Calculated properties

Compound  Symmetry  System  Functional  Result  measured
NaCuFe2S4  Pc  transition: Curie  r2SCAN fit to orders, mean field  mean-field TC from exchange constants fitted to the energies of magnetic configurations 1792 K  -
TbPtSn  P63mc  -  a learned potential, on a structure that the potential relaxed and DFT didn't  volume after relaxation with a machine-learning interatomic potential instead of DFT 21.60 Å^3/atom; ΔEf with both energy and relaxation from an ML potential instead of DFT -1.091 eV atom⁻¹; energy relative to competing phases from a machine-learning potential, on a geometry optimized with the potential but not with DFT 79 meV/atom  -
K3MoF6  Fm-3m  -  r2SCAN  maximum spin polarization of the current over all directions 0.0 %; largest altermagnetic splitting between spin-up and spin-down bands 0.00 eV; mean altermagnetic spin-splitting energy ⟨ΔE⟩ 0.000 eV  -
K2MgPdF6  Pmma  -  r2SCAN  atomic volume 14.3 Å^3/atom  -
Ni2FeS3  R-3  -  r2SCAN  net spin moment 0.33 μB per atom  -
NaOCN  R3m  -  r2SCAN  calculated density 1.95 g/cm^3; E_compound − E_competing phases 21 meV/atom; atomisation energy per atom 5.12 eV atom⁻¹  density 1.937 g/cm³ (F5_1 type)
NaClO4  C2221  -  PBE  E_form -0.54 eV atom⁻¹  NaClO4 (Cmcm): formation enthalpy -386 kJ/mol, or -0.667 eV/atom (298 K)
NaCuV2O6  C2/c  -  r2SCAN  calculated density 3.80 g/cm^3; E_compound − E_competing phases 2 meV/atom; atomisation energy per atom 5.34 eV atom⁻¹  -
YZn2  P6/mmm  -  r2SCAN  E_form -0.44 eV atom⁻¹  YZn2 (Imma): formation enthalpy -143.8 kJ/mol, or -0.4968 eV/atom (powder, 298 K, zinc vapour pressure by dew point)
Rb2WO4  C2/m  -  HSE06  calculated minimum direct band gap 6.22 eV; calculated density 4.72 g/cm^3; E_compound − E_competing phases -154 meV/atom  -
FeCr2S4  C2/m  -  r2SCAN+rVV10  calculated density 4.17 g/cm^3; E_compound − E_competing phases 21 meV/atom; atomisation energy per atom 4.45 eV atom⁻¹  FeCr2S4 (daubréelite, Fd-3m): density 3.842 g/cm³ (X-ray)
MnMoCl6  P1  -  r2SCAN+U  E_form -1.28 eV atom⁻¹  -